AlGa3As2Sb2 (space group R3m), [1-100] axis strained by +2%, remaining dimensions unchanged
functional: GAM
frequency of the lowest Γ-point optical mode (negative values denote imaginary frequencies): 42.36 cm⁻¹

Ag2SrS2 (space group P-3m1)
functional: LDA
Debye temperature from elastic wave velocities: 265.2 K

AgK2LiO2 (space group I4/mmm)
functional: v2-sregTM
electron band mass: 1.01 m₀

Al3PAs2 (space group P3m1)
functional: LDA
remark: without LO-TO splitting
highest-frequency Γ mode without LO–TO splitting: 453 cm⁻¹

chalcopyrite MgSiAs2 (space group I-42d)
functional: HSE06
calculated bandgap energy: 1.84 eV
experiment: optical gap 1.83 eV (at an unstated temperature)

HgAg2GeSe3Te (space group Cm)
functional: r²SCAN+SOC
ΔEf: -0.22 eV atom⁻¹

AuMgP (space group P4/nmm)
functional: LDA
frequency of the lowest Γ-point optical mode (negative values denote imaginary frequencies): -88.58 cm⁻¹

Au2MoTa (space group Cmmm)
functional: LDA
mean density of states in a window of roughly ±0.2 eV centred on EF: 0.821 states/eV per atom
average Fermi velocity: 4.351 10⁵ m/s

Sn3GeSi6 (space group R3m), under +1.12% shear between [0001] and [11-20]
functional: PET-MAD-S 1.6+D3(BJ) (machine-learned potential)
frequency of the lowest Γ-point optical mode (negative values denote imaginary frequencies): 39.80 cm⁻¹

CsVOBr3Cl (space group P1)
functional: r2SCAN
remark: doubtful
hole eff. mass (directional harmonic avg.): 2.451 m₀

Ga3Ti2Hf (space group P-3m1)
functional: PBEsol
ΔEf: -0.34 eV atom⁻¹

RhMo2Nb (space group Ama2)
functional: PBEsol
calculated bandgap energy: 0.00 eV